Q: What does r2SCAN give for wurtzite GaP (P63mc) (+1.5% biaxial strain parallel to (0001))?
A: The lowest optical phonon at the zone centre (negative if imaginary) is 82.00 cm⁻¹, the mean electronic relative permittivity is 9.303 and the long-wavelength refractive index (mean over directions) is 3.050.
When unstrained GaP (F-43m) is measured, the refractive index is 3.209 (at 775 nm). When unstrained GaP (zincblende, F-43m) is measured, the electronic permittivity is 9.036.

Q: What does PET-MAD-S 1.6 (machine-learned potential) give for a freestanding sheet of HfSSe (under an in-plane biaxial strain of +1%)?
A: The lowest optical phonon at the zone centre (negative if imaginary) is 115.2 cm⁻¹.

Task: estimate the PBEsol result for AgYO2 (silver yttrium oxide) (P63/mmc) (-0.5% biaxial strain parallel to (11-20)).
Answer: lowest optical phonon at the zone centre (negative if imaginary) 27.14 cm⁻¹, mean electronic relative permittivity 5.129 and long-wavelength refractive index (mean over directions) 2.265

Task: estimate the PBE result for wurtzite CuCl.
Answer: lowest optical phonon at the zone centre (negative if imaginary) 35.15 cm⁻¹

Task: estimate the PET-OMat-S (machine-learned potential) result for GaBP2 (R3m) (+0.8% biaxial strain parallel to (0001)).
Answer: lowest optical phonon at the zone centre (negative if imaginary) 128.1 cm⁻¹

Q: What does MACE-MPA-0 (machine-learned potential) give for alpha-quartz GeO2 (P3221)?
A: The lowest optical phonon at the zone centre (negative if imaginary) is 103.7 cm⁻¹.

Task: estimate the PBEsol result for the Pd-Co compound PdCo2 (P-3m1).
Answer: lowest optical phonon at the zone centre (negative if imaginary) 98.67 cm⁻¹

Q: What does PBE give for half-Heusler HfPtGe (F-43m)?
A: The lowest optical phonon at the zone centre (negative if imaginary) is 164.4 cm⁻¹ and the birefringence (extraordinary less ordinary index) is 0.000.

Task: estimate the PBEsol result for the Pd-Au compound PdAu (R-3m) (biaxially strained by +2.4% in the (0001) plane, cell otherwise fixed).
Answer: lowest optical phonon at the zone centre (negative if imaginary) 81.88 cm⁻¹

Task: estimate the PBE result for Y2ScInN4 (I-4m2) (+1.5% biaxial strain in the (001) plane).
Answer: lowest optical phonon at the zone centre (negative if imaginary) -113.7 cm⁻¹

Q: What does PBEsol give for AgCu3O2 (R-3m)?
A: The lowest optical phonon at the zone centre (negative if imaginary) is 80.71 cm⁻¹.

Q: What does PBE give for NbPtSi (F-43m)?
A: The lowest optical phonon at the zone centre (negative if imaginary) is 208.6 cm⁻¹.